Simulation summary

With r2SCAN, we obtain for MgAl$_{2}$O$_{4}$ (space group No. 63) (+0.75% uniaxial strain along [100]) a static relative permittivity of 15. Measurements on unstrained MgAl2O4 (spinel, Fd-3m) find a static permittivity of 8.25 (0.03 K, coplanar waveguide resonator frequencies). With PBEsol, we obtain for PtSiS (space group No. 29) (at 5 GPa) a static relative permittivity of 19.